Calculations on ZrSnGeSi3N8 in Pm with GGA-PBE yield an effective mass of electrons of 0.38 m_e.
With optB86b-vdW, we obtain for a neutral N interstitial in HfZrCN in P4/mmm (32-atom supercell) an electronic DOS in a window of about ±0.4 eV centered on the Fermi energy of 0.232 states/eV per atom.
Calculations on a neutral Al-on-La antisite defect in LaYAl2O6 in R32 (40-atom supercell) with GGA-PBEsol yield a calculated widest band gap in the vicinity of the Fermi level of 4.113 eV and a calculated E_LUMO − E_HOMO of 4.113 eV.
Calculations on a neutral Si vacancy in B20 CoSi in P213 (32-atom cell) with GGA-PBEsol (remark: doubtful: the moment doesn't fit the electron count, so bands are partly filled on this k-mesh) yield a net spin magnetization integrated over the cell of 2.669 μ_B and a largest atomic spin magnetic moment of 0.237 μ_B.
With GGA-PBEsol, we obtain for Ti2SiGe in P-6m2 (remark: doubtful) an electronic DOS in a window of about ±0.2 eV centered on the Fermi energy of 0.494 states/eV per atom.
Calculations on the (1 1 0) facet of zinc-blende cadmium selenide (4.3 Å thick layer) with PET-MAD-S 1.6 (machine-learned potential) yield a surface energy per unit area of 0.31 J m⁻².
Calculations on a neutral Si-on-Ge antisite defect in GeSi5 in Imm2 (silicon-rich, 30 atoms/cell) with GGA-PBE (remark: doubtful: it includes the strain energy of another functional's geometry) yield a defect formation enthalpy ΔHf of -0.01 eV.
With HSE06@PBE, we obtain for the (010) surface of SnSi3 in Fmm2 (14.5 Å film, hydrogen-capped) a calculated lowest direct bandgap of 1.194 eV.
Calculations on the (0 0 1) facet of MgZnO2 in I4_1/amd (8.5 Å thick layer) with PBE0@PBE yield a calculated lowest direct bandgap of 5.107 eV. When MgZnO2 (alloy, P63mc) is measured, the band gap is 4.5 eV (film).
With GGA-PBE, we obtain for the (0 1 0) facet of In3AlP4 in Cm (6.2 Å thick layer) an IP of 5.36 eV.
Calculations on TaNbMoWAs8 in Cm with GGA-PBEsol yield an electronic DOS in a window of about ±0.4 eV centered on the Fermi energy of 0.328 states/eV per atom and a mixing enthalpy with respect to Cm TaNbW2As8 and Cm TaNbMo2As8 of -0.579 meV atom⁻¹.
Calculations on the (1 0 1) facet of bismuth oxyselenide (Bi2O2Se) in I4/mmm (11.1 Å thick layer) with r2SCAN+rVV10 (remark: doubtful: it includes the strain energy of another functional's geometry) yield a surface energy per unit area of 0.65 J m⁻².
With GGA-PBE, we obtain for the (0 0 1) facet of lithium fluoride (LiF) (9.8 Å thick layer) an IP of 7.65 eV. As measured, LiF (Fm-3m) has an ionisation energy of 12.3 eV (approximate; called work function, vacuum level to valence band top).
Calculations on the (10-10) surface of Li3LaBi2 in P-3m1 (16.2 Å film) with r2SCAN meta-GGA yield a calculated lowest direct bandgap of 0.398 eV.
With GGA-PBEsol, we obtain for the (1 0 0) facet of VW3Ge2Si6 in C2/m (11.8 Å thick layer) a surface energy per unit area of 2.38 J m⁻².
With GGA-PBE, we obtain for the (1 0 0) facet of BiCuSeO in P4/nmm (7.9 Å thick layer) a calculated lowest direct bandgap of 0.516 eV.
With GGA-PBEsol, we obtain for Ti substituting for Al in Hf2ZrAl in Pmm2 (12.5% Ti) a cell parameter a of 3.105 Å, a b of 4.939 Å, a unit-cell edge length c of 5.306 Å, an average nearest-neighbor distance at the 12-coordinate dopant site of 3.070 Å and a volumetric strain based on volume per atom of 0.268 %.
With GGA-PBEsol, we obtain for zinc-blende SiGe a volume of 21.5 Å^3/atom.
Calculations on the (0 1 0) facet of PtPdSi2 in P2_1/m (7.2 Å thick layer) with GGA-PBE yield a nearest-neighbor distance averaged over all atoms of 2.404 Å, a film thickness measured between the outermost atomic centers of 5.312 Å and a minimum interatomic distance of 2.362 Å.
With GGA-PBEsol, we obtain for Sb substituting for Si in YNi2Si2 in I4/mmm (1 in 10) a substitution energy E_sub of 0.88 eV.
With GGA-PBEsol, we obtain for a two-dimensional crystal of HfSn2Te6 a nearest-neighbor distance averaged over all atoms of 2.894 Å, a z_max − z_min of the atomic positions of 3.573 Å, a cell parameter a of 3.836 Å, a b of 21.87 Å and an avg. distance from Te to its 3 NNs of 2.922 Å.
With DFT-LDA, we obtain for InGaPAs in R3m a calculated band gap Eg of 0.00 eV.
Calculations on WMoS3Se in P3m1 with HSE03 yield a calculated widest band gap in the vicinity of the Fermi level of 1.164 eV and a calculated E_LUMO − E_HOMO of 1.164 eV.
Calculations on substitutional Bi on the Sn site (site 2 of 2) in GeSi2C2Sn in P3m1 (25% Bi substitution) with GGA-PBE (remark: doubtful) yield an electronic DOS in a window of about ±0.4 eV centered on the Fermi energy of 0.172 states/eV per atom.
Calculations on the (11-20) facet of CoAg in R-3m (5.4 Å thick layer) with GGA-PBE yield an electronic DOS in a window of about ±0.2 eV centered on the Fermi energy of 1.249 states/eV per atom, a degree of spin polarisation around EF of -72.07 % and a largest atomic spin magnetic moment of 1.891 μ_B.
Calculations on La4Al3GaO12 in R-3 with PBE+D3(BJ) yield an effective mass of electrons of 1.12 m_e.
Calculations on a sheet of Ga2SeS in P-3m1 (1 layer) with HSE06@PBE yield a calculated band gap Eg of 3.14 eV.
Calculations on a neutral N vacancy defect (next to 1 Al and 3 Sc) in ScAlN2 in R3m (28-atom supercell) with DFT-LDA (remark: doubtful) yield a net spin magnetization integrated over the cell of 0.337 μ_B and a largest atomic spin magnetic moment of 0.018 μ_B.
Calculations on the (11-20) surface of CaCuP in P63/mmc (6.0 Å film) with GGA-PBE (remark: doubtful: it includes the strain energy of another functional's geometry) yield a surface energy per unit area of 1.16 J m⁻².
Calculations on substitutional Bi on the Nb site (site 1 of 3) in TaNb5N6 in R32 (5% Bi substitution) with r2SCAN meta-GGA yield a cell parameter a of 5.132 Å, a unit-cell edge length c of 17.41 Å, an average nearest-neighbor distance at the 6-coordinate dopant site of 2.434 Å and a volumetric strain based on volume per atom of 1.643 %.
Calculations on the (11-20) facet of In4NP2As in R3m (6.1 Å thick layer) with GGA-PBE yield a conduction band minimum below the vacuum level of 4.44 eV.
With DFT-LDA, we obtain for the (010) surface of orthorhombic CsPbBr3 in Pnma (6.8 Å film) (remark: doubtful: it includes the strain energy of another functional's geometry) a surface energy per unit area of 0.35 J m⁻².